Computed values

Compound	Symmetry	Case	Theory	Cell volume per atom [Å³/atom]	observed
magnesium orthovanadate	Cmce	-	r2SCAN	11.0	-
AuPSr	Cmcm	-	LDA	21.9	-
CaF6Pd	Fm-3m	biaxially strained by +1% in the (111) plane	PBEsol	17.7	unstrained CaF6Pd (R-3): volume 14.18 Å³/atom (diffraction)
In2GaN3	P-3m1	at 10 GPa	PBEsol	11.0	-